First-principles data

Co2NiIn2 (space group R3m) | PET-OMat-S (machine-learned potential) | elastic stiffness constant C44 25.25 GPa | Poisson's ratio (Voigt–Reuss–Hill average) 0.391 | polycrystalline longitudinal sound velocity 4.074 km s⁻¹ | shear sound speed (polycrystalline) 1.723 km s⁻¹ | Θ_D (elastic) 235.9 K
CsGdO2 (space group No. 194), +1.5% (0001) biaxial strain | MACE-MPA-0+D3(BJ) (machine-learned potential) | strain-induced change in total energy 4.980 meV per atom | avg. in-plane stress (+ = tension) 2.756 GPa
C10H6Cl2N2S2 (space group No. 2) | r²SCAN+D3(BJ) | conduction-band effective mass 0.93 mₑ
LiSr2AgP2 (space group No. 59) | PBEsol | energy relative to the ordered P-6m2 structure -0.438 meV per atom
Pb5MgSe6 (space group No. 12) | GFN1-xTB (tight binding) (remark: without LO-TO splitting) | highest phonon wavenumber at q = 0 (without LO–TO splitting) 185 cm^-1
BaAg2Ga3 (space group P6/mmm) | SevenNet-l3i5 (machine-learned potential) | elastic stiffness constant C44 10.71 GPa | Poisson's ratio (Voigt–Reuss–Hill average) 0.435 | polycrystalline longitudinal sound velocity 2.818 km s⁻¹ | shear sound speed (polycrystalline) 0.954 km s⁻¹ | Θ_D (elastic) 114.4 K
La2CoGa8 (space group No. 123), [100] axis strained uniaxially by +1% | PBEsol | atomic volume 19.3 Å^3/atom
MgHfPd2 (space group No. 65) | PET-MAD-S 1.6 (machine-learned potential) | atomic volume 17.4 Å^3/atom
ZnCu7 (space group Fm-3m) | GFN1-xTB (tight binding) (remark: without LO-TO splitting) | highest phonon wavenumber at q = 0 (without LO–TO splitting) 138 cm^-1
C32H22Br2O2 (space group No. 2), at p = 2 GPa | SCAN (remark: doubtful) | conduction-band effective mass 3.79 mₑ
Zr3Ga2 (space group No. 127) | HSE03 | atomic volume 19.9 Å^3/atom [expt.: volume = 19.94 Å³/atom (diffraction)]
AgSbSe (space group No. 62), [001] axis strained uniaxially by -1.6% | PBEsol | computed electronic band gap 0.00 eV
octahydridosilsesquioxane (Si2O3H2) (space group No. 148) | GW (G0W0 from PBEsol) | computed electronic band gap 9.14 eV
Ag2CdGeTe3S (space group No. 8), Cm-ordered, unlike-pair fraction 50% | PET-OMat-S (machine-learned potential) | atomic volume 30.6 Å^3/atom
CaIrInSn (space group No. 36), at p = 2 GPa | r²SCAN+SOC | atomic volume 21.8 Å^3/atom
Ba2Cu2CoO2Se2 (space group No. 139) | MS1 | computed electronic band gap 0.00 eV
Ta4Ti3 (space group No. 191) | TPSS | computed electronic band gap 0.00 eV
RbLaSe2 (space group No. 166) | PBEsol | atomic volume 33.0 Å^3/atom [expt.: volume = 33.60 Å³/atom (153 K, diffraction)]
strontium aluminum niobate (space group No. 12) | HSE06 | computed minimum direct band gap 4.586 eV
C20H18 (space group No. 5), +3.6% (001) biaxial strain, out-of-plane dimension fixed | HSE06+D3 | computed minimum direct band gap 4.199 eV | strain-induced change in total energy 0.509 meV per atom | avg. in-plane stress (+ = tension) 0.560 GPa
NaHTe (space group No. 129) | LC-ωPBE | computed electronic band gap 7.72 eV
PdCo6Sn4 (space group P3m1) | PET-OMat-S (machine-learned potential) | lowest ω_opt(Γ) (< 0 if imaginary) 52.28 cm^-1
VCu7 (space group No. 225) | r2SCAN | DOS near E_F (about ±0.2 eV) 0.435 states/eV per atom | electron spin polarization in an energy window around E_F -2.93 % | highest spin magnetic moment among all atomic sites 2.289 μB
Ir4Ag3 (space group No. 139) | vdW-DF-cx (remark: doubtful: it includes the strain energy of another functional's geometry) | E_form 0.23 eV/atom